First-principles data

1. Al2AsSb (space group P4/mmm), at 2 GPa: r²SCAN (remark: without LO-TO splitting) highest Γ-point phonon frequency 292 cm⁻¹
2. Cd3MgS2Se2 (space group P3m1): PBEsol+U electron band mass 0.12 m_e
3. Cr2Nb3N5 (space group P-6m2): GGA-PBE electronic DOS in a window of about ±0.2 eV centered on the Fermi energy 0.419 states/eV per atom
4. orthorhombic zinc germanium nitride (space group Pna21), biaxially strained by +0.5% in the (001) plane: GGA-PBE lattice parameter a 5.546 Å, b-axis lattice constant 6.532 Å, lattice parameter c 5.241 Å, calculated density 5.808 g/cm3, average nearest-neighbor distance ⟨d_NN⟩ 1.930 Å, smallest first-neighbour distance of nitrogen 1.885 Å [measured: ZnGeN2 (Pna21): a = 5.467, b = 6.446, c = 5.191 Å (powder XRD, on the paper's own axes)]
5. B1 zirconium carbide: SCAN polycrystalline Poisson's ratio ν (Hill average) 0.203, polycrystalline longitudinal sound velocity 8.367 km/s, v_t (polycrystal) 5.109 km/s, Debye temperature (elastic) 713.8 K [measured: Poisson's ratio 0.196 (cubic, polycrystal, 293 K), longitudinal speed of sound 8.24 km/s (298 K), Debye temperature 649 K (NaCl type, calorimetric)]
6. KNi2PBr (space group I4mm), under 2 GPa pressure: GGA-PBE electronic DOS in a window of about ±0.2 eV centered on the Fermi energy 0.691 states/eV per atom
7. ZnSnO2 (space group P4mm), under 1.5 GPa pressure: GLLB-SC calculated minimum direct band gap 2.865 eV
8. CoNi3Si8 (space group Cmmm), +3% biaxial strain in the (001) plane: MACE-MPA-0 (machine-learned potential) energy relative to the unstrained structure 17.16 meV atom⁻¹, average in-plane stress (tensile positive) 6.418 GPa
9. MoReSe4, freestanding sheet: LDA workfunction 4.6 eV
10. GeSi3O8 (space group R3m): rigid-ion Morse (force field) average volume per atom 18 Å^3/atom
11. SnSi3O8 (space group Immm), -2% biaxial strain in the (001) plane: GGA-PBE average volume per atom 9 Å^3/atom
12. Sr2ZrVO6 (space group P4/mmm), biaxially strained by +3% in the (001) plane: HSE06 magnetic moment 0.1 μ_B/atom
13. MgLaYO4 (space group I4mm), under 2 GPa pressure: MS2 calculated minimum direct band gap 3.066 eV
14. NaLaRu2O6 (space group P4/mmm): optB88-vdW electronic DOS in a window of about ±0.2 eV centered on the Fermi energy 0.692 states/eV per atom, spin polarization around the Fermi energy 8.81 %, highest spin magnetic moment among all atomic sites 0.238 Bohr magnetons
15. TiMn2 (space group P63/mmc): RPBE calculated E_gap 0.0 eV
16. Mo3VTe8 (space group P-6m2): rev-vdW-DF2 average volume per atom 25 Å^3/atom
17. W2SnS6 (space group P3m1): r²SCAN+rVV10 (remark: doubtful: it includes the strain energy of another functional's geometry) formation energy -0.6 eV atom⁻¹
18. Cd2Zn2Se2TeS (space group P3): PBE+D3(BJ) calculated E_gap 0.9 eV
19. PbCdSe2 (space group P3m1), under 2 GPa pressure: r²SCAN electron band mass 0.35 m_e
20. Ta2CrN3 (space group P-62m), under 3 GPa pressure: GGA-PBEsol ΔV/V -0.914 %
21. Na6S2HCl (space group C2): PBE+D4 (remark: doubtful) m_h* (harmonic average over directions) 2.708 m_e
22. ZnI2O6 (space group P21), biaxially strained by +1.5% in the (001) plane: r²SCAN lattice parameter a 5.579 Å, b-axis lattice constant 5.196 Å, lattice parameter c 9.321 Å, calculated density 5.104 g/cm3, average nearest-neighbor distance ⟨d_NN⟩ 1.845 Å, smallest first-neighbour distance of oxygen 1.819 Å [measured: ZnI2O6 (monoclinic, P21): a = 5.465, b = 10.952, c = 5.129 Å (300 K, c setting, powder XRD, on the paper's own axes); unstrained ZnI2O6 (phase not stated): density 5.063 g/cm³ (278 K)]
23. Ge2N2O (space group Cc), [010] axis strained uniaxially by +1%: optB86b-vdW electron band mass 0.31 m_e
24. InGaO3 (space group R-3), -1% biaxial strain in the (0001) plane: GGA-PBE (remark: without LO-TO splitting) highest Γ-point phonon frequency 622 cm⁻¹
25. GeZrO3 (space group Pnma): GGA-PBEsol average volume per atom 12 Å^3/atom
26. Li2MnCoAs2 (space group P-4m2): GGA-PBE (remark: doubtful) magnetic moment 0.3 μ_B/atom
27. InBSi (space group P63/mmc): GGA-PBEsol formation energy 0.3 eV atom⁻¹
28. CsCl-type LuMg: MACE-MPA-0 (machine-learned potential) Hill shear modulus 23.32 GPa, isotropic Young's modulus in the Voigt–Reuss–Hill (VRH) scheme 60.03 GPa, C11 61.67 GPa, C12 39.57 GPa, C44 38.26 GPa, polycrystalline Poisson's ratio ν (Hill average) 0.287
29. Re2SSe3 (space group Cm): LDA electronic DOS in a window of about ±0.2 eV centered on the Fermi energy 0.403 states/eV per atom
30. sulfur dioxide (space group P41212): GGA-PBEsol (remark: doubtful) calculated E_gap 2.7 eV
31. V2InC (space group P63/mmc), biaxially strained by -3% in the (0001) plane: SevenNet-l3i5 (machine-learned potential) energy relative to the unstrained structure 20.84 meV atom⁻¹, average in-plane stress (tensile positive) -8.756 GPa
32. Co4Cu3Al7 (space group P3m1), [11-20] axis strained uniaxially by +0.8%: GGA-PBE lattice parameter a 2.748 Å, lattice parameter c 28.19 Å, calculated density 5.509 g/cm3, average nearest-neighbor distance ⟨d_NN⟩ 2.470 Å, smallest first-neighbour distance of aluminum 2.428 Å, first-shell Al bond distance (max.) 2.856 Å